First-principles data

monoclinic Ti2GeO6 in C2
functional: WC
E_form: -2.52 eV atom⁻¹

anti-Ruddlesden–Popper Ca4As2O in I4/mmm, +2% axial strain in the [001] direction
functional: GGA-PBEsol
lattice parameter a: 4.493 Å
lattice parameter c: 15.58 Å
ρ: 3.444 g cm⁻³
average nearest-neighbour interatomic distance: 2.579 Å
shortest bond length from O to its first coordination sphere: 2.246 Å
maximum distance from O to its first-shell neighbors: 2.246 Å
observed: unstrained Ca4As2O (I4/mmm): a = 4.537 Å

cubic ordered InP0.25As0.75 in P-43m, -0.8% axial strain in the [111] direction
functional: HSE
calculated smallest direct gap: 0.418 eV

tetragonal CdLaYO4 in I4mm
functional: revPBE
remark: doubtful: it includes the strain energy of another functional's geometry
E_form: -2.22 eV atom⁻¹

rhombohedral ordered Mg0.4Zn0.6O in R3m
functional: PET-OMat-S (machine-learned potential)
V/N: 12.3 Å^3/atom

Cu2Al3 in P-3m1, -1.6% biaxial strain in the (0001) plane
functional: EAM (force field)
E(ε) − E(0): 3.603 meV/atom
mean biaxial stress (tension positive): -2.280 GPa

rhombohedral Au4C3 in R-3m
functional: PBE+D3(BJ)
E_form: 1.65 eV atom⁻¹

orthorhombic chromium trioxide (CrO3) in Ama2
functional: PBE+D3(BJ)
static dielectric constant κ: 6.6

gallium arsenide (GaAs), -2.4% biaxial strain parallel to (001), zero out-of-plane strain
functional: HSE06@PBE
calculated smallest direct gap: 1.233 eV
observed: unstrained GaAs (F-43m): band gap = 1.42 eV (296 K, photoluminescence peak)

In3GaSe4 in Pm
functional: SCAN
calculated smallest direct gap: 0.713 eV

rhombohedral yttrium orthoaluminate (YAlO3) in R32
functional: GGA-PBE
E_form: -3.08 eV atom⁻¹
observed: YAlO3 (perovskite, Pnma): formation enthalpy = -1813.4 kJ/mol (298 K)

monoclinic WMo2GeSi5 in Cm, uniaxial strain ∥ [010]: -3.6%, transverse dimensions constant
functional: r²SCAN
N(E) within ~0.2 eV of EF: 0.075 states/eV per atom
E(ε) − E(0): 28.09 meV/atom
uniaxial stress σ (positive in tension): -19.03 GPa

trigonal ordered In0.75Ga0.25N in P3m1, under biaxial strain of +1.2% in the (10-10) plane
functional: GGA-PBEsol
calculated bandgap energy: 0.00 eV

A15 V3Sn in Pm-3n
functional: GGA-PBEsol
remark: doubtful: it includes the strain energy of another functional's geometry
E_form: 0.00 eV atom⁻¹
observed: formation enthalpy = -66.9 kJ/mol (cubic, 298 K)

hexagonal close-packed yttrium
functional: GGA-PBE
V/N: 32.9 Å^3/atom
observed: volume = 33.18 Å³/atom (diffraction)

ordered GeS0.5Se0.5, atomically thin sheet, εyy = +2%, other strain components zero, y in-plane and ⊥ shortest lattice vector
functional: GGA-PBEsol
wavenumber of the lowest-lying optical phonon at the Brillouin zone centre (negative if imaginary): 78.22 1/cm